Calculated properties

Q: What does PBEsol give for CrWB8 (Pmn2_1, No. 31) (at 8 GPa)?
A: The density of states within about 0.4 eV of the Fermi level is 0.111 states/eV per atom.

Q: What does r2SCAN+rVV10 give for WTa3S8 (P-6m2, No. 187) (in the unit cell of WTa3Se8)?
A: The density of states within about 0.4 eV of the Fermi level is 0.497 states/eV per atom.

Task: estimate the r²SCAN result for Mo2AuSe4 (Fd-3m, No. 227) (remark: not the ground state).
Answer: density of states within about 0.4 eV of the Fermi level 0.417 states/eV per atom, spin polarisation near the Fermi level 86.47 %, shear modulus (Hill average) 18.28 GPa, Young's modulus (Hill average) 51.09 GPa, elastic constant C11 100.2 GPa and elastic constant C12 74.92 GPa

Q: What does LDA give for Zr3Ni4Ge2Si2 (Immm, No. 71)?
A: The density of states within about 0.4 eV of the Fermi level is 0.414 states/eV per atom.

Q: What does r²SCAN give for Ba3Nb2SnO9 (P-3m1, No. 164) (+2% biaxial strain parallel to (10-10), zero out-of-plane strain)?
A: The density of states within about 0.4 eV of the Fermi level is 0.303 states/eV per atom, the energy relative to the unstrained cell is 12.76 meV/atom and the mean in-plane stress, positive in tension is 7.333 GPa.

Q: What does r²SCAN give for BaScRhO6 (P-31c, No. 163) (-3% biaxial strain parallel to (0001), zero out-of-plane strain)?
A: The density of states within about 0.4 eV of the Fermi level is 0.552 states/eV per atom, the largest spin moment on one atom is 1.024 μB and the mean in-plane stress, positive in tension is -7.959 GPa.

Q: What does PBEsol give for MnFe11Ir4 (Pm-3m, No. 221) (-0.8% biaxial strain parallel to (001))?
A: The density of states within about 0.4 eV of the Fermi level is 1.020 states/eV per atom, the spin polarisation near the Fermi level is 7.39 %, the largest spin moment on one atom is 2.554 μB, the energy relative to the unstrained cell is 1.435 meV/atom and the mean in-plane stress, positive in tension is -2.038 GPa.

Task: estimate the r2SCAN+rVV10 result for VPt3S8 (C2/m).
Answer: density of states within about 0.4 eV of the Fermi level 0.305 states/eV per atom, spin polarisation near the Fermi level 53.81 % and largest spin moment on one atom 1.408 μB

Q: What does r2SCAN+rVV10 give for Hf5S6Te4 (P3m1, No. 156)?
A: The density of states within about 0.4 eV of the Fermi level is 0.210 states/eV per atom.

Task: estimate the EV93 result for CoRh2Se2S2 (Imma, No. 74).
Answer: density of states within about 0.4 eV of the Fermi level 0.655 states/eV per atom

Q: What does r²SCAN give for Ti3Pd4Si4 (Immm, No. 71)?
A: The density of states within about 0.4 eV of the Fermi level is 0.524 states/eV per atom.

Task: estimate the HSE06 result for Ti4Ga2Sn5Ge (Cm, No. 8).
Answer: density of states within about 0.4 eV of the Fermi level 0.306 states/eV per atom

Task: estimate the r²SCAN result for HfZr2Pt2NiAl3 (Amm2, No. 38).
Answer: density of states within about 0.4 eV of the Fermi level 0.368 states/eV per atom

Task: estimate the PBEsol result for MgRh4Al3 (Cmmm, No. 65).
Answer: density of states within about 0.4 eV of the Fermi level 0.195 states/eV per atom and energy relative to the P4/mmm order -0.976 meV/atom

Task: estimate the rev-vdW-DF2 result for LuSe5 (Cmcm, No. 63) (+3% biaxial strain parallel to (010), zero out-of-plane strain).
Answer: density of states within about 0.4 eV of the Fermi level 0.587 states/eV per atom, energy relative to the unstrained cell 13.39 meV/atom and mean in-plane stress, positive in tension 2.447 GPa

Q: What does r²SCAN give for TaNb3W2Mo6 (Immm, No. 71)?
A: The density of states within about 0.4 eV of the Fermi level is 0.492 states/eV per atom.

Q: What does PBEsol give for Fe7V6 (R-3m) (remark: doubtful)?
A: The density of states within about 0.4 eV of the Fermi level is 1.348 states/eV per atom, the spin polarisation near the Fermi level is -3.23 % and the largest spin moment on one atom is 0.882 μB.

Task: estimate the HSEsol result for Hf4Se7Te (P3m1, No. 156).
Answer: density of states within about 0.4 eV of the Fermi level 0.121 states/eV per atom

Task: estimate the HSEsol result for ThMn2Si2 (I4/mmm) (spins up-up-down).
Answer: density of states within about 0.4 eV of the Fermi level 0.342 states/eV per atom, spin polarisation near the Fermi level 5.02 % and largest spin moment on one atom 2.437 μB
In the lab, ThMn2Si2 (tetragonal, I4/mmm) shows an ordered moment of 1.75 μB (for Mn).

Q: What does PBEsol give for Fe2B (I4/mcm) (spins 120° spiral)?
A: The density of states within about 0.4 eV of the Fermi level is 1.182 states/eV per atom, the largest spin moment on one atom is 1.206 μB and the energy relative to the parallel start is 91.43 meV per Fe atom.
When Fe2B (tetragonal CuAl2-type, I4/mcm) is measured, the ordered moment is 1.9 μB (for Fe).

Q: What does GAM give for Fe6CoPtNi4 (Amm2, No. 38)?
A: The density of states within about 0.4 eV of the Fermi level is 0.805 states/eV per atom, the spin polarisation near the Fermi level is -65.69 % and the largest spin moment on one atom is 2.879 μB.

Q: What does HSE06+D3(BJ) give for NbSn4S6Se4 (P3m1)?
A: The density of states within about 0.4 eV of the Fermi level is 0.122 states/eV per atom.

Q: What does HLE17 give for BaIn2 (Imma, No. 74)?
A: The density of states within about 0.4 eV of the Fermi level is 0.330 states/eV per atom.

Task: estimate the optB88-vdW result for WMoC (Pca2_1, No. 29) (under uniaxial strain of +1.6% in the [001] direction).
Answer: density of states within about 0.4 eV of the Fermi level 0.550 states/eV per atom, energy relative to the unstrained cell 3.655 meV/atom and uniaxial stress, positive in tension 5.781 GPa

Task: estimate the HLE17 result for NbWS2Se2 (P-3m1).
Answer: density of states within about 0.4 eV of the Fermi level 0.406 states/eV per atom

Q: What does optB88-vdW give for PtNb2S6 (P-1, No. 2) (C2/m-ordered)?
A: The density of states within about 0.4 eV of the Fermi level is 0.452 states/eV per atom.

Q: What does r²SCAN give for NiVO4 (C2/m, No. 12) (under uniaxial strain of +3% in the [010] direction)?
A: The density of states within about 0.4 eV of the Fermi level is 0.194 states/eV per atom, the spin polarisation near the Fermi level is 95.47 %, the largest spin moment on one atom is 0.932 μB, the energy relative to the unstrained cell is 6.750 meV/atom and the uniaxial stress, positive in tension is 6.856 GPa.

Q: What does LDA give for Fe2InSi (P4/mmm) (spins ferromagnetic)?
A: The density of states within about 0.4 eV of the Fermi level is 1.013 states/eV per atom, the spin polarisation near the Fermi level is -34.36 % and the largest spin moment on one atom is 0.623 μB.

Task: estimate the r²SCAN result for Au6In5 (C2/m, No. 12).
Answer: density of states within about 0.4 eV of the Fermi level 0.325 states/eV per atom

Task: estimate the SCAN result for HfSnS2Te2 (Imma, No. 74) (+2.4% biaxial strain parallel to (001)).
Answer: density of states within about 0.4 eV of the Fermi level 0.282 states/eV per atom

Task: estimate the PBEsol result for La2Al (Pnma) (on the lattice of La2Pt).
Answer: density of states within about 0.4 eV of the Fermi level 1.057 states/eV per atom

Task: estimate the PBEsol result for Ga4SnSe8 (R3m, No. 160).
Answer: density of states within about 0.4 eV of the Fermi level 0.293 states/eV per atom